Task: estimate the PET-OMat-S (machine-learned potential) result for Y2ScBN4 (space group Pmm2).
Answer: formation energy -0.92 eV/atom

Q: What does MACE-MPA-0 (machine-learned potential) give for SnReS2Te2 (space group P3m1) (remark: doubtful: it includes the strain energy of another functional's geometry)?
A: The formation energy is 0.00 eV/atom.

Q: What does vdW-DF-cx give for AgAlO2 (silver aluminum oxide) (space group P4/mmm, No. 123) (remark: doubtful)?
A: The density of states within about 0.2 eV of the Fermi level is 0.148 states/eV per atom.

Task: estimate the DFT-PBE result for YZnGaO4 (space group R3m) (+1.6% biaxial strain in the (10-10) plane, other dimensions held).
Answer: mean electron effective mass 0.32 m_e

Q: What does PET-MAD-S 1.6 (machine-learned potential) give for wurtzite LiCl (pressurized to 4 GPa)?
A: The volume is 18.1 Å³/atom.
In experiments on LiCl (Fm-3m) at ambient pressure, the volume is 17.00 Å³/atom (diffraction).

Q: What does SevenNet-0 (machine-learned potential) give for TiFe3O6 (space group R3) (-1% biaxial strain in the (0001) plane)?
A: The volume is 10.6 Å³/atom.

Task: estimate the PBE0@PBE result for MgCdZn2S4 (magnesium cadmium zinc sulfide) (space group P3m1, No. 156) (-2% [0001] uniaxial strain).
Answer: calculated band gap 3.38 eV

Task: estimate the DFT-PBEsol result for PtPdAu2 (space group P2/m) (+1.5% uniaxial strain along [100], other dimensions held) (remark: doubtful).
Answer: energy relative to the unstrained cell 3.212 meV/atom

Q: What does DFT-PBEsol give for AlNbC2 (space group P3m1)?
A: The density of states within about 0.2 eV of the Fermi level is 0.160 states/eV per atom.

Q: What does DFT-PBEsol give for Sr2RuNbO6 (strontium ruthenium niobium oxide) (space group C2/m, No. 12) (+2% [010] uniaxial strain)?
A: The net magnetic moment is 0.10 μB/atom.

Task: estimate the SevenNet-l3i5 (machine-learned potential) result for Bi2FeAlO6 (space group R-3) (-2% biaxial strain in the (0001) plane).
Answer: volume 11.4 Å³/atom

Q: What does DFT-PBE give for rock-salt NaBr (-1.2% biaxial strain parallel to (001))?
A: The lowest optical phonon at the zone centre (negative if imaginary) is 116.4 cm⁻¹, the mean electronic relative permittivity is 2.854, the long-wavelength refractive index (mean over directions) is 1.689 and the birefringence (extraordinary less ordinary index) is 0.003.
In the lab, unstrained NaBr (Fm-3m) shows a refractive index of 1.6412 (at 589.3 nm). In the lab, unstrained NaBr (rocksalt, Fm-3m) shows an electronic permittivity of 2.6 (long-wavelength electronic).

Q: What does DFT (r2SCAN) give for GaBPAs (space group R3m, No. 160)?
A: The formation energy is -0.20 eV/atom.

Q: What does DFT-PBE give for zircon-type ScPO4 (space group I41/amd) (-1% biaxial strain in the (001) plane)?
A: The strain normal to the (001) plane is 0.619 %.

Task: estimate the DFT-PBE result for MgCd2Zn5Te8 (magnesium cadmium zinc telluride) (space group P3m1, No. 156).
Answer: calculated smallest direct gap 0.881 eV

Q: What does DFT-PBE give for ordered GaP0.2As0.8 (space group I-4m2, No. 119)?
A: The mean electron effective mass is 0.03 m_e.

Task: estimate the PET-OMat-S (machine-learned potential) result for NiSnNb2O8 (nickel tin niobium oxide) (space group C2/m, No. 12) (+1% biaxial strain parallel to (001)).
Answer: energy relative to the unstrained cell 1.801 meV/atom and mean in-plane stress, positive in tension 2.000 GPa

Task: estimate the DFT-PBE result for ordered Zr0.5Ti0.5Si (space group Pmmm, No. 47) (pressurized to 9 GPa).
Answer: longest distance from Si to its first shell of neighbours 2.865 Å and change in volume -6.729 %

Task: estimate the DFT (LDA) result for NbSn2S3Se3 (space group P3m1, No. 156) (-3% biaxial strain parallel to (0001)).
Answer: density of states at the Fermi level 0.268 states/eV per atom

Task: estimate the DFT (r2SCAN) result for SnSi2 (tin silicide) (space group P6/mmm, No. 191).
Answer: density of states within about 0.2 eV of the Fermi level 0.513 states/eV per atom, mean Fermi velocity 10.36 10⁵ m/s and energy relative to the P-3m1 structure 377.6 meV/atom

Task: estimate the GW (G₀W₀@PBE) result for cubic NaTaO3 (space group Pm-3m) (-3% uniaxial strain along [001]).
Answer: calculated band gap 3.44 eV
As measured, NaTaO3 (perovskite) has a band gap of 4.0 eV (undoped photocatalyst).

Q: What does DFT (LDA) give for IrO2 (iridium oxide) (space group P4_2/mnm, No. 136)?
A: The density of states within about 0.2 eV of the Fermi level is 0.497 states/eV per atom.

Task: estimate the MACE-MPA-0 (machine-learned potential) result for intermetallic Sc2Pd3Al3 (space group P-4m2, No. 115).
Answer: lowest optical phonon at the zone centre (negative if imaginary) 62.99 cm⁻¹

Task: estimate the DFT-PBE result for ordered Hf0.5Zr0.5O2 (space group R-3m, No. 166).
Answer: lattice constant a 3.605 Å, lattice constant c 17.66 Å, density 8.361 g/cm³ and mean distance to the nearest neighbour 2.206 Å

Task: estimate the PET-MAD-S 1.6+D3(BJ) (machine-learned potential) result for Na3Li3Cl4I2 (space group P2/m, No. 10) (-1.5% biaxial strain parallel to (100)).
Answer: volume 21.7 Å³/atom

Task: estimate the HSE06@PBE result for monoclinic Na2CO3 (+1.5% biaxial strain parallel to (001)).
Answer: calculated band gap 5.95 eV

Task: estimate the DFT (r2SCAN) result for Hf3Zr2N5 (space group Immm).
Answer: density of states within about 0.2 eV of the Fermi level 0.289 states/eV per atom

Q: What does DFT-PBE give for La2PtTiS6 (space group Fm-3m)?
A: The density of states within about 0.2 eV of the Fermi level is 0.372 states/eV per atom.

Q: What does DFT-PBE give for Mo3ReS5Se3 (space group Pm, No. 6)?
A: The density of states within about 0.4 eV of the Fermi level is 0.257 states/eV per atom.

Task: estimate the DFT-PBE result for intermetallic TiRuIrAl (space group P4mm, No. 99) (+3% [001] uniaxial strain) (remark: without LO-TO splitting).
Answer: highest zone-center phonon frequency 381 cm-1

Task: estimate the DFT (LDA) result for SmAlGe (samarium aluminum germanide) (space group I4_1md, No. 109).
Answer: net magnetic moment 1.92 μB/atom

Q: What does DFT-PBE give for magnetite (Fe3O4) (-1.2% [111] uniaxial strain) (remark: not the ground state; doubtful: the cells may be in different spin or electronic states, so their differences needn't come from the stated change)?
A: The volume is 10.7 Å³/atom.
Experiment gives unstrained Fe3O4 (Fd-3m) a volume of 10.53 Å³/atom (8 K, diffraction).